{"compound": "CdZnTeSe", "space_group": "Pmm2", "method": "hybrid DFT (HSE06)", "remark": "doubtful: it includes the strain energy of another functional's geometry", "mixing enthalpy with respect to P4̄m2 CdZnTe₂ and P4̄m2 CdZnSe₂ [meV atom⁻¹]": 19.22}
{"compound": "tetragonal iron(II) telluride", "system": "two-dimensional crystal, 2 layers", "method": "rev-vdW-DF2", "work function [eV]": 4.55, "experiment": "FeTe (P4/nmm): work function = 4.43 eV (film, 10 layers, (001) face, UPS)"}
{"compound": "Fe₃NiP₂", "space_group": "#31", "system": "(100)-oriented surface, 5.3 Å film", "method": "PET-OMat-S (machine-learned potential)", "γ_surf [J/m²]": 1.90}
{"compound": "YSc₂InN₄", "space_group": "#119", "system": "Zr(Y), 1 in 4", "method": "DFT-PBEsol", "substitution energy [eV]": -0.43}
{"compound": "face-centered cubic ruthenium metal", "system": "Zn(Ru), 1 in 27", "method": "DFT-PBE", "density of states N(E) averaged over approximately E_F ± 0.4 eV [states/eV per atom]": 1.051}
{"compound": "SrSnP", "space_group": "P4/nmm", "system": "(100) surface, 6.5 Å film", "method": "revPBE", "remark": "doubtful: it includes the strain energy of another functional's geometry", "γ_surf [J/m²]": 0.63}
{"compound": "Ge₂SiN₄", "space_group": "#11", "system": "Si(Ge) (q = 0) (site 1 of 2), 28-atom cell, from the pure elements", "method": "DFT (r2SCAN)", "energy of formation [eV]": -2.55}
{"compound": "Ga₂AlAs₃", "space_group": "#156", "system": "(112̄0)-oriented surface, 6.0 Å film", "method": "HSE06@PBE", "calculated band gap [eV]": 0.94}
{"compound": "NbMo", "space_group": "#65", "system": "(010)-oriented surface, 13.8 Å film", "method": "AM05", "calculated band gap [eV]": 0.00}
{"compound": "hafnia", "space_group": "#18", "method": "optB88-vdW", "calculated minimum direct energy gap [eV]": 3.654, "experiment": "HfO2 (phase not stated): smallest direct gap = 5.9 eV"}
{"compound": "SnGeS₂Se₂", "space_group": "#6", "system": "two-dimensional crystal, 2 layers", "method": "revPBE+D3(BJ)", "remark": "doubtful", "conduction band minimum below the vacuum level [eV]": 5.35}
{"compound": "ReSTe", "space_group": "#160", "system": "two-dimensional crystal, 1 layer", "method": "DFT-PBEsol", "remark": "doubtful: it includes the strain energy of another functional's geometry", "formation energy from the elements [eV atom⁻¹]": -0.07}
{"compound": "NaTl-type LiZn", "system": "(111)-oriented surface, 3.5 Å film", "method": "DFT (LDA)", "calculated band gap [eV]": 0.00}
{"compound": "t-zirconium dioxide", "system": "(100)-oriented surface, 5.4 Å film", "method": "DFT (r2SCAN)", "conduction band minimum below the vacuum level [eV]": 2.05, "experiment": "ZrO2 (phase not stated): electron affinity = 2.07 eV"}
{"compound": "WMo3SeTe7", "space_group": "Pm", "method": "PBE+D3(BJ)", "volume per atom [Å³/atom]": 23.7}
{"compound": "LiSbTiSnO6", "space_group": "R3", "method": "DFT-PBE", "formation energy from the elements [eV atom⁻¹]": -1.97}
{"compound": "Pt₂GeSi", "space_group": "#26", "method": "DFT-PBE", "unit-cell parameter a [Å]": 3.683, "cell parameter along the b axis [Å]": 6.092, "unit-cell parameter c [Å]": 5.742, "calculated density [g/cm³]": 12.65, "average nearest-neighbor distance [Å]": 2.449, "shortest nearest-neighbor distance [Å]": 2.404}
{"compound": "stannic oxide", "space_group": "#87", "method": "DFT-PBE", "volume per atom [Å³/atom]": 15.8, "experiment": "SnO2 (P42/mnm): volume = 11.92 Å³/atom (diffraction)"}
{"compound": "IrCo", "space_group": "#12", "system": "(001)-oriented surface, 4.3 Å film", "method": "RPBE", "work function [eV]": 4.71}
{"compound": "BaSn₅", "space_group": "#191", "method": "PET-OMAD-S (machine-learned potential)", "volume per atom [Å³/atom]": 29.1}
{"compound": "Nb₂AlC MAX phase", "system": "In(Al), 1 in 8", "method": "DFT-PBEsol", "unit-cell parameter a [Å]": 3.097, "unit-cell parameter c [Å]": 13.91, "average of the 12 shortest interatomic distances from the doping site [Å]": 3.002, "change in average atomic volume [%]": 1.025}
{"compound": "manganese phosphide", "space_group": "#62", "system": "(100)-oriented surface, 7.7 Å film", "method": "DFT-PBEsol", "γ_surf [J/m²]": 2.90}
{"compound": "CsSbO₂", "space_group": "#15", "system": "(001)-oriented surface, 4.7 Å film", "method": "BLYP+D3", "calculated minimum direct energy gap [eV]": 2.285}
{"compound": "TaP", "space_group": "I41md", "system": "(110) surface, 5.9 Å film", "method": "DFT (r2SCAN)", "calculated band gap [eV]": 0.00, "experiment": "bulk TaP (I41md): band gap = 0 eV (metallic, no gap)"}
{"compound": "WMoSi₄", "space_group": "#74", "system": "(110)-oriented surface, 3.9 Å film", "method": "DFT-PBEsol", "work function [eV]": 4.95}
{"compound": "Pt₂Te₃", "space_group": "#12", "method": "DFT-PBEsol", "density of states N(E) averaged over approximately E_F ± 0.4 eV [states/eV per atom]": 0.307}
{"compound": "RuCoGa₂", "space_group": "#123", "system": "(110)-oriented surface, 8.2 Å film", "method": "DFT (r2SCAN)", "work function [eV]": 4.84}
{"compound": "BaHCl", "space_group": "P4/nmm", "system": "(100) surface, 11.1 Å film", "method": "PBE+D3", "calculated band gap [eV]": 3.47}
{"compound": "LiIn", "space_group": "#221", "system": "(110)-oriented surface, 4.7 Å film", "method": "DFT (r2SCAN)", "work function [eV]": 3.58}
{"compound": "rock-salt tin monophosphide", "system": "Ni(P), 1 in 16", "method": "DFT-PBEsol", "density of states N(E) averaged over approximately E_F ± 0.4 eV [states/eV per atom]": 0.339}
{"compound": "zinc-blende AlP", "space_group": "F-43m", "system": "(110) surface, 7.8 Å film", "method": "DFT-PBE", "E_vac − E_VBM [eV]": 5.78}
{"compound": "Fe6PtPd", "space_group": "P4/mmm", "system": "Ag substituting for Pt, 1 in 4", "method": "DFT-PBE", "density of states N(E) averaged over approximately E_F ± 0.4 eV [states/eV per atom]": 1.072, "DOS spin polarization near E_F [%]": -61.87, "net spin magnetic moment per cell [Bohr magnetons]": 67.32, "max. atomic spin moment m_s [Bohr magnetons]": 2.721}